Task: estimate the r2SCAN result for Pt3Al (P4/mbm).
Answer: lattice parameter a 5.473 angstrom and c-axis length 7.876 angstrom
Experiment gives Pt3Al (P4/mbm) a = 5.465, c = 7.804 Å (GaPt3 type, powder XRD with LaB6 standard).

Q: What does SevenNet-l3i5 (machine-learned potential) give for V<sub>2</sub>ScB<sub>6</sub> (P6/mmm)?
A: The V/N is 8.4 Å³/atom.

Task: estimate the PET-OMAD-S (machine-learned potential) result for Nb substituting for Ta in TaRhNiZn (I-4m2) (1 in 8).
Answer: substitution energy E<sub>sub</sub> 0.16 eV

Q: What does r2SCAN give for B27 FeB (001) (film thickness 4.0 Å)?
A: The calculated energy band gap is 0.00 eV.
In the lab, bulk FeB (Pnma) shows a band gap of 0 eV (a metal, no gap).

Task: estimate the r2SCAN result for a neutral P-on-As antisite (site 1 of 5) in InGa6P2As5 (Imm2) (28-atom cell, from the pure elements).
Answer: energy of formation -0.08 eV

Q: What does LDA give for Y<sub>2</sub>CaO<sub>4</sub> (Cmcm) (remark: doubtful)?
A: The directionally averaged hole effective mass (harmonic mean) is 1.270 mₑ.

Q: What does PBEsol give for Ni<sub>2</sub>U (P6<sub>3</sub>/mmc)?
A: The lattice parameter a is 4.840 angstrom, the c-axis length is 8.128 angstrom, the mass per unit volume is 14.32 g cm⁻³, the average nearest-neighbor distance ⟨d<sub>NN</sub>⟩ is 2.555 angstrom and the minimum interatomic distance is 2.403 angstrom.
When it is measured, a = 4.963, c = 8.249 Å (MgZn2 type) and the density is 13.46 g/cm³ (C14).

Q: What does PBEsol+D3 give for a 2D sheet of alpha-MgCl<sub>2</sub> (R-3m) (2L)?
A: The cleaving energy is 0.20 J m-2.